Task: estimate the r2SCAN result for Pt substituting for Ir (11-fold site) in Mg2Ta2Ir3 (R-3m) (1 in 12).
Answer: energy of substitution -0.1 eV

Q: What does PET-MAD-S 1.6 (machine-learned potential) give for ZnTi₆Te₂ (P-62m, hexagonal)?
A: The compression modulus is 118 GPa.

Task: estimate the HSE06 result for a neutral magnesium vacancy (site 2 of 2) in ScMg₂SbO₆ (R3, rhombohedral) (40-site supercell).
Answer: calculated largest gap near EF 4.466 eV, calculated HOMO-LUMO gap 0.424 eV, M_tot per cell 2 μ_B and maximum local spin moment 0.316 μ_B

Task: estimate the r2SCAN+SOC result for substitutional gallium on the zinc site in ZnLaC (C2/m, monoclinic) (1 in every 8 substituted) (remark: doubtful: it includes the strain energy of another functional's geometry).
Answer: energy of substitution -0.7 eV

Q: What does WC give for substitutional cadmium on the zinc site in zinc selenogallate (P-42m, tetragonal) (Cd doping level: 25%)?
A: The calculated largest gap near EF is 1.044 eV and the calculated HOMO-LUMO gap is 1.044 eV.
In the lab, undoped ZnGa2Se4 (phase not stated) shows a band gap of 2.2 eV (298 K, approximate; structure uncertain).

Q: What does r2SCAN give for the (110) Al₃Co₄Fe surface (P4/mmm, tetragonal) (6.0 Å thin film)?
A: The density of states N(E) averaged over approximately EF ± 0.2 eV is 0.490 states/eV per atom, the spin polarisation in the vicinity of the Fermi level is -20.49 % and the maximum local spin moment is 3.131 μ_B.

Task: estimate the MS0 result for a neutral phosphorus antisite on the aluminum site (site 2 of 6) in Al₃NP₂ (P3m1, trigonal) (36-atom supercell, elemental reference states).
Answer: defect formation enthalpy ΔHf 2.8 eV

Q: What does HISS give for the (100) surface of Cs3VO2S2 (Imm2) (9.8 Å film)?
A: The calculated minimum direct band gap is 3.391 eV.

Task: estimate the r2SCAN result for the (100) surface of Nb3Si2 (P4/mbm) (16.8 Å film).
Answer: surface energy γ 2.6 J/m^2

Task: estimate the HSE06 result for Cu substituting for Ge in GeAs2Te4 (R-3m) (1 in 4) (remark: doubtful: it includes the strain energy of another functional's geometry).
Answer: energy of substitution 0.3 eV

Task: estimate the r2SCAN+rVV10 result for the (100) Ga₃InN₄ surface (I-42m, tetragonal) (6.9 Å thin film).
Answer: calculated minimum direct band gap 0.434 eV
In the lab, Ga3InN4 (alloy, P63mc) shows a band gap of 2.55 eV (film, 105 nm, 295 K, optical transmission).

Q: What does HSE06 give for GaAg₂SrGe (I4mm, tetragonal)?
A: The density of states N(E) averaged over approximately EF ± 0.4 eV is 0.330 states/eV per atom.

Task: estimate the HISS result for the (100) surface of CoPS (P21/c) (10.7 Å film) (remark: doubtful: it includes the strain energy of another functional's geometry).
Answer: surface energy γ 0.8 J/m^2

Q: What does r2SCAN+SOC give for B substituting for P (3-fold site) in Ba3Cu4P4 (P-3m1) (1 in 12)?
A: The energy of substitution is 4.1 eV.

Task: estimate the PET-MAD-S 1.6 (machine-learned potential) result for GaZr₅HfSb₂ (Amm2, orthorhombic).
Answer: average volume per atom 22 A^3/atom

Q: What does LDA give for the (010) surface of In2GaP2As (Cm) (8.2 Å film)?
A: The calculated minimum direct band gap is 1.276 eV.

Task: estimate the r2SCAN result for the (100) magnesium dicarbide surface (P4₂/mnm, tetragonal) (11.8 Å thin film).
Answer: electron affinity (EA) 4.1 eV

Task: estimate the PET-OMat-S (machine-learned potential) result for Ge₈S₃SeTe₄ (Cm, monoclinic).
Answer: compression modulus 28 GPa

Q: What does PET-OMat-S (machine-learned potential) give for the (001) Sn₂Au₃Ge₂ surface (C2/m, monoclinic) (12.5 Å thin film)?
A: The surface energy γ is 0.6 J/m^2.

Q: What does r2SCAN+rVV10 give for As substituting for Ge (next to 5 Ge, 2 Mo and 3 Ti) in TiMo2Ge6 (C222) (1 in 24)?
A: The density of states N(E) averaged over approximately EF ± 0.4 eV is 0.377 states/eV per atom.

Task: estimate the SevenNet-l3i5 (machine-learned potential) result for Sn₂Ag₂SiGe₃Te₈ (C2/m, monoclinic).
Answer: average volume per atom 28 A^3/atom

Q: What does WC give for the (100) SnInCu₂ surface (Pmmn, orthorhombic) (8.1 Å thin film) (remark: doubtful: it includes the strain energy of another functional's geometry)?
A: The surface energy γ is 1.0 J/m^2.

Q: What does PBEsol give for substitutional palladium on the copper site in CuPt₂Mo₄Nb (P-4m2, tetragonal) (1 in every 4 substituted)?
A: The energy of substitution is -0.4 eV.

Q: What does r2SCAN+rVV10 give for Si substituting for Ge (site 4 of 4) in Y3Fe2Ge7 (P2/m) (1 in 14)?
A: The density of states N(E) averaged over approximately EF ± 0.4 eV is 0.531 states/eV per atom.